Calculated properties

CsSr2Pb3F11 (Cm, No. 8) (element: F, temperature: 800, vacancies: 0) was studied in PET-MAD corrected by r2SCAN, by classical dynamics, where its log₁₀ F tracer diffusivity (or upper bound) in the defect-free crystal at 800 K from MD with a DFT-corrected potential equals -4.98 cm²/s, its logarithm of the fluorine ion conductivity (or its upper limit) in the pristine crystal at 800 K equals 0.18 log₁₀ of S/cm and its Arrhenius barrier E_act for F diffusion in the ideal crystal, by MD with a DFT-corrected force field equals 0.30 eV.
Within DFT-PBE, SrLa4Y5 (P-6m2, No. 187) is found to have a volume of 36 Å³/atom.
delafossite AgAlO2 (R-3m) was studied in r2SCAN+rVV10, where its density ρ equals 6.35 g/cc, its E_compound − E_competing phases equals -60 meV per atom and its cohesive energy of the solid equals 5.38 eV/atom.
Within VASP (PBEsol with hybrid band edges), hexagonal 4H-SiC with Al at a doping level of 10^19.85 cm⁻³ (growth conditions: 1800 °C, anion share 1) is found to have a log₁₀ of the hole density in cm⁻³ of 17.39, a log10(compensating charge concentration [cm^-3]) of 17.34 and a chemical potential excess over saturation of 0.0262 eV.
Within DFT-r2SCAN, the (0001) surface of Sc2CF2 (P-3m1, No. 164) is found to have a specific surface energy of 0.1 J m-2.
Ca4PbI4 (C2/m, No. 12) was studied in rev-vdW-DF2, where its formation energy from the elements equals -1.2 eV/atom.
Pd5SbP (P4/mmm, No. 123) was studied in DFT-r2SCAN, where its density ρ equals 10.29 g/cc, its E_compound − E_competing phases equals 8 meV per atom, its cohesive energy of the solid equals 4.25 eV/atom and its N(E_F) equals 0.60 per eV per atom.
Within DFT-PBE, AcPt (Fm-3m, No. 225) is found to have a net magnetization of 0.0 μB per atom.
Within DFT-HSE06, β-LiErO2 (remark: 4f levels left out) is found to have a calculated band-gap energy of 5.9 eV.
Within r2SCAN+D4, BiAlO3 (R-3, No. 148) is found to have a density ρ of 6.63 g/cc and an E_compound − E_competing phases of 60 meV per atom. Experiment gives BiAlO3 (perovskite, R3c) a density of 8.201 g/cm³ (from unit-cell volume).
Zn2NBr (Pna21, No. 33) was studied in r2SCAN+rVV10, where its density ρ equals 5.29 g/cc, its E_compound − E_competing phases equals -101 meV per atom and its cohesive energy of the solid equals 2.93 eV/atom.
EuIr2B2 (I4/mmm, No. 139) was studied in DFT-PBE, where its net magnetization equals 1.4 μB per atom.
Within DFT-r2SCAN, KPmF4 (P4/mmm) is found to have a volume of 16 Å³/atom.
Within VASP (PBEsol with hybrid band edges), Si grown at 850 °C and doped with Ga to 10^17.2 cm⁻³ (remark: an upper limit) is found to have a log10(compensating charge concentration [cm^-3]) of 12.
Within r2SCAN+rVV10, BaBeS2 (C2/c, No. 15) is found to have a calculated band-gap energy of 2.9 eV.
Within VASP (PBEsol), CuInSe2:Zn ([Zn] = 10^18 cm⁻³, growth temperature 600 °C, anion share 1, Cu share 1) (remark: in holes, at the solubility limit) is found to have a log10 of the doping limit in cm⁻³ of 20.87.
Ni4BiSb3 (Pmm2, No. 25) was studied in DFT-r2SCAN, where its net magnetization equals 0.0 μB per atom.
the Σ3(112) grain boundary in tantalum with segregated boron was studied in VASP (PBEsol), where its grain boundary energy per unit area equals -0.213 J m-2, its solute segregation energy equals -0.691 eV per solute, its segregation energy of the least strongly bound solute atom equals -0.691 eV and its grain boundary excess length equals 0.308 Å.
Al2Nb2Re2O15 (R-3m) was studied in DFT-r2SCAN, where its density ρ equals 3.88 g/cc and its cohesive energy of the solid equals 6.13 eV/atom.
The (001) surface of YPS4 (C2/m, No. 12) was studied in r2SCAN+rVV10, where its specific surface energy equals 0.1 J m-2.
Within DFT-r2SCAN, CsLiMoO4 (I-4) is found to have a volume of 20 Å³/atom.
Within DFT-r2SCAN, nitratine (NaNO3) is found to have a volume of 12 Å³/atom. Experiment gives NaNO3 (R-3c) a volume of 12.48 Å³/atom (293 K, diffraction).
In3Te2Se2 (P-3m1) was studied in optB86b-vdW, where its density ρ equals 5.57 g/cc, its E_compound − E_competing phases equals 85 meV per atom and its N(E_F) equals 0.51 per eV per atom.
BaUO4 (R-3m, No. 166) was studied in DFT-r2SCAN, where its volume equals 15 Å³/atom.